First-principles data

Compound & Symmetry & Functional & Remark & Result & experimental value \\
\hline
CdCl2-type CoCl$_{2}$ & - & BLYP & it relaxed far from the starting structure & spin moment of Co 2.52 μB & ordered moment = 3 μB (for Co, neutron diffraction) \\
monoclinic CoPS$_{3}$ & C2/m, No. 12 & PBE+U & - & spin moment of Co 2.50 μB & ordered moment = 3.36 μB (for Co, at 4 K, by neutron diffraction, on a single crystal) \\
tetragonal CoGa$_{3}$ & P4$_{2}$/mnm, No. 136 & LAK & - & spin moment of Co 1.09 μB & - \\
Na7Co2O6 & C2/c & vdW-DF-cx & - & spin moment of Co 2.35 μB; spin moment of O 0.27 μB & - \\
inverse spinel CoGa$_{2}$O$_{4}$ & Imma, No. 74 & vdW-DF-cx & - & spin moment of Co 2.44 μB & - \\
cubic Co$_{2}$TiSi & Fm$\bar{3}$m, No. 225 & optB86b-vdW & - & spin moment of Co 1.00 μB; spin moment of Ti 0.01 μB & - \\
stannite-type Cu$_{2}$CoSnS$_{4}$ & - & PBEsol & - & spin moment of Co 1.75 μB & - \\
C15 TaCo2 & Fd-3m & PBE0 & - & spin moment of Co 1.94 μB & - \\
orthorhombic LuCoC$_{2}$ & Amm2, No. 38 & r2SCANh & - & spin moment of Co 0.00 μB & - \\
CoF2 & P42/mnm & r2SCAN+U & - & spin moment of Co 2.63 μB & ordered moment = 2.57 μB (rutile, powder, for Co, neutron diffraction) \\
hexagonal Co$_{2}$Al$_{5}$ & P6$_{3}$/mmc, No. 194 & BEEF-vdW & - & spin moment of Co 0.00 μB & - \\
full-Heusler Co$_{2}$FeSi & - & rev-vdW-DF2 & - & spin moment of Co 1.34 μB; spin moment of Fe 2.73 μB & ordered moment = 1.2 μB (L2_1 full Heusler, for Co, 300 K, XMCD at L2), ordered moment = 2.6 μB (L2_1 full Heusler, for Fe, 300 K, XMCD at L2) \\
trirutile CoSb$_{2}$O$_{6}$ & - & rev-vdW-DF2 & - & spin moment of Co 2.48 μB & ordered moment = 3.3 μB (for Co, give or take 0.2, extrapolated to 0 K, by neutron diffraction) \\
alpha-Co & P6$_{3}$/mmc, No. 194 & revTPSS & - & spin moment of Co 1.69 μB & ordered moment = 1.71 μB (powder, for Co) \\
Heusler Co$_{2}$TiGa & - & B3LYP & - & spin moment of Co 1.50 μB & - \\
full-Heusler Co$_{2}$FeGe & - & PBE0 & - & spin moment of Co 1.59 μB; spin moment of Fe 3.31 μB & ordered moment = 2.56 μB (for Fe, 5 K, powder neutron diffraction) \\